DFT results

ilmenite cobalt metatitanate by revTPSS → calculated least direct gap 1.10 eV
γ-cuprous iodide by PBE0 → calculated least direct gap 3.27 eV [measured: band gap = 2.95 eV (sphalerite, 298 K, direct)]
marcasite-type RuAs2 [Pnnm], on the r2SCAN structure by QSGW → calculated least direct gap 1.28 eV
M'-yttrium orthotantalate, with r2SCAN cell and atomic positions by mTASK → calculated least direct gap 5.78 eV [measured: YTaO4 (C2/c): optical gap = 5.0 eV (single crystal, absorption edge from Tauc plots of polarized transmittance)]
perovskite barium tin oxide, with r2SCAN cell and atomic positions by PBE0 → calculated least direct gap 3.66 eV [measured: smallest direct gap = 3.5 eV (single crystal, onset of direct absorption, approximate, ellipsometry)]
Zn₂MoO₄(TeO₃) [P2₁], with r2SCAN cell and atomic positions by G₀W₀@PBE → calculated least direct gap 5.61 eV
KSb [P21/c] by r²SCAN+D3 → calculated least direct gap 0.99 eV [measured: band gap = 0.9 eV]
chalcostibite copper antimony disulphide, structure from r2SCAN with the rVV10 vdW correction by r²SCANh → calculated least direct gap 1.62 eV [measured: smallest direct gap = 1.45 eV (powder, diffuse reflectance)]